{"formula": "Cs2NiO2", "sg": "#139", "xc": "HSE06 hybrid DFT", "computed least direct gap [eV]": 4.22}
{"formula": "CsKLiCuTe2", "sg": "P-4m2", "xc": "HSEsol", "computed least direct gap [eV]": 1.97, "computed band gap with spin-orbit coupling [eV]": 1.71, "density [g/cm³]": 4.64, "energy above competing phases [meV/atom]": 48}
{"formula": "Zr3N2F6", "sg": "P-62m", "xc": "HSE06 hybrid DFT", "computed least direct gap [eV]": 4.58, "computed band gap with spin-orbit coupling [eV]": 4.36, "density [g/cm³]": 4.41, "energy above competing phases [meV/atom]": 113}
{"formula": "AgAl2Br8", "sg": "#12", "xc": "HSE06 hybrid DFT", "computed least direct gap [eV]": 1.18, "computed band gap with spin-orbit coupling [eV]": 1.17}
{"formula": "anti-Ruddlesden-Popper Sr4P2O", "sg": "I4/mmm", "xc": "HSE06 hybrid DFT", "computed least direct gap [eV]": 1.99}
{"formula": "pyrochlore La2O7Ti2", "sg": "#227", "xc": "HSE06 hybrid DFT", "computed least direct gap [eV]": 4.43, "computed band gap with spin-orbit coupling [eV]": 4.41, "expt.": "La2O7Ti2 (monoclinic perovskite, P21): band gap = 3.8 eV"}
{"formula": "Bi4O12Si3", "sg": "#220", "xc": "HSE06 hybrid DFT", "computed least direct gap [eV]": 5.40, "expt.": "optical gap = 4.35 eV (single crystal, transmission cut-off wavelength)"}
{"formula": "Na2HgGeO4", "sg": "C2/c", "xc": "HSE06 hybrid DFT", "computed least direct gap [eV]": 2.70}
{"formula": "α-FeP4", "xc": "HSE06 hybrid DFT", "computed least direct gap [eV]": 2.14, "expt.": "band gap = 0.32 eV (monoclinic, 300 K, thermal gap, twice the resistivity activation energy, resistivity vs temperature)"}
{"formula": "Ga2Ge3HfLaLu5Mg4O24", "sg": "#5", "xc": "r2SCAN meta-GGA", "computed least direct gap [eV]": 3.80}
{"formula": "KSi3As2P", "sg": "Pbam", "xc": "HSE06 hybrid DFT", "computed least direct gap [eV]": 2.30}
{"formula": "BiBr2Cd2", "sg": "#14", "xc": "HSE06 hybrid DFT", "computed least direct gap [eV]": 0.90, "computed band gap with spin-orbit coupling [eV]": 0.65}
{"formula": "chalcopyrite CaGeN2", "xc": "HSE06 hybrid DFT", "computed least direct gap [eV]": 4.03}
{"formula": "Ca8Ga12O27", "sg": "#38", "xc": "HSE06 hybrid DFT", "computed least direct gap [eV]": 4.19, "computed band gap with spin-orbit coupling [eV]": 4.19, "density [g/cm³]": 3.55, "energy above competing phases [meV/atom]": 31}
{"formula": "Ba2AsF", "sg": "R-3m", "xc": "HSE06+D3", "computed least direct gap [eV]": 1.73, "computed band gap with spin-orbit coupling [eV]": 1.55, "density [g/cm³]": 5.40, "energy above competing phases [meV/atom]": 140}
{"formula": "Ba5IrO8", "sg": "#2", "xc": "HSE06 hybrid DFT", "computed least direct gap [eV]": 2.07}
{"formula": "KBiO3", "sg": "Pn-3", "xc": "HSE06 hybrid DFT", "computed least direct gap [eV]": 2.22, "computed band gap with spin-orbit coupling [eV]": 2.18, "density [g/cm³]": 5.88, "energy above competing phases [meV/atom]": 14, "expt.": "KBiO3 (phase not stated): band gap = 2.04 eV"}
{"formula": "LuAcSe3", "sg": "Pnma", "xc": "r2SCAN+rVV10", "computed least direct gap [eV]": 2.51}
{"formula": "LaNb3O6", "sg": "#193", "xc": "HSE06 hybrid DFT", "computed least direct gap [eV]": 2.14}
{"formula": "Ag3O16S4", "sg": "#2", "xc": "HSE06 hybrid DFT", "computed least direct gap [eV]": 1.73}
{"formula": "antifluorite Ca2Ge", "xc": "HSE06 hybrid DFT", "computed least direct gap [eV]": 1.08, "computed band gap with spin-orbit coupling [eV]": 0.99}
{"formula": "Be2CaN2", "sg": "#127", "xc": "HSE06 hybrid DFT", "computed least direct gap [eV]": 2.51}
{"formula": "CN2Zn", "sg": "#119", "xc": "HSE06 hybrid DFT", "computed least direct gap [eV]": 4.91, "density [g/cm³]": 3.29, "energy above competing phases [meV/atom]": 5}
{"formula": "AlO12Sc7", "sg": "#148", "xc": "HSE06 hybrid DFT", "computed least direct gap [eV]": 6.33, "density [g/cm³]": 3.89}